Mg3Hg4Se7 (R3m, No. 160) (R3m atomic arrangement with 14% mixed pairs) was studied in DFT-HSE06, where its a equals 4.308 angstrom, its c equals 73.58 angstrom, its density equals 6.016 g/cm^3 and its ⟨dNN⟩ equals 2.622 angstrom.
C6H6BFO2 (P21/c, No. 14) ((010) in-plane biaxial strain of +2%) was studied in HSE06+D3, where its a equals 5.732 angstrom, its lattice parameter b equals 4.928 angstrom, its c equals 22.49 angstrom, its density equals 1.463 g/cm^3, its ⟨dNN⟩ equals 1.128 angstrom and its shortest bond length from F to its first coordination sphere equals 1.356 angstrom.
Within DFT-PBEsol, L10 FeNi (P4/mmm, No. 123) (at a pressure of 8 GPa) is found to have an a of 2.433 angstrom, a c of 3.502 angstrom, a density of 9.172 g/cm^3, a ⟨dNN⟩ of 2.433 angstrom, a shortest bond length from Fe to its first coordination sphere of 2.433 angstrom and a distance from iron to the furthest atom in its first coordination sphere of 2.455 angstrom. Experiment gives FeNi (tetrataenite, P4/mmm) at ambient pressure a density of 8.275 g/cm³ (calculated from cell). Experiment gives FeNi (tetrataenite, tetraauricupride type, P4/mmm) at ambient pressure a = 2.533, c = 3.582 Å (primitive tetragonal cell, Z=1).
Within DFT-r2SCAN, TiNi3Ge2 (P63/mmc) (-0.8% uniaxial strain along [0001]) is found to have an a of 4.012 angstrom, a c of 10.77 angstrom, a density of 8.163 g/cm^3, a ⟨dNN⟩ of 2.427 angstrom, a shortest bond length from Ti to its first coordination sphere of 2.656 angstrom and a distance from titanium to the furthest atom in its first coordination sphere of 2.815 angstrom.
SnGe4Si7 (P3m1, No. 156) ((0001) in-plane biaxial strain of +3%) was studied in DFT-r2SCAN, where its a equals 4.076 angstrom, its c equals 19.27 angstrom, its density equals 3.628 g/cm^3, its ⟨dNN⟩ equals 2.414 angstrom, its shortest bond length from Sn to its first coordination sphere equals 2.561 angstrom and its distance from tin to the furthest atom in its first coordination sphere equals 2.602 angstrom.
Within r²SCAN+D3(BJ), Ta2SnS4Se2 (P3m1, No. 156) ((0001) in-plane biaxial strain of +2.4%) is found to have an a of 3.526 angstrom, a c of 19.08 angstrom, a density of 6.199 g/cm^3, a ⟨dNN⟩ of 2.577 angstrom, a shortest bond length from Se to its first coordination sphere of 2.683 angstrom and a distance from selenium to the furthest atom in its first coordination sphere of 2.687 angstrom.
Within DFT-r2SCAN, WAs (Pnma, No. 62) ((001) in-plane biaxial strain of +1%) is found to have an a of 6.169 angstrom, a lattice parameter b of 3.429 angstrom, a c of 6.243 angstrom, a density of 13.01 g/cm^3, a ⟨dNN⟩ of 2.557 angstrom and a shortest bond length from W to its first coordination sphere of 2.557 angstrom.
Within DFT-r2SCAN, orthorhombic BaSi2 ((010) in-plane biaxial strain of -1.5%) is found to have an a of 8.906 angstrom, a lattice parameter b of 6.816 angstrom, a c of 11.42 angstrom, a density of 3.708 g/cm^3, a ⟨dNN⟩ of 2.718 angstrom and a shortest bond length from Si to its first coordination sphere of 2.378 angstrom. When BaSi2 (Pnma) is measured, a = 8.92, b = 6.75, c = 11.57 Å (diffraction, on the paper's own axes). When unstrained BaSi2 (orthorhombic BaSi2 type, Pnma) is measured, the density is 3.68 g/cm³.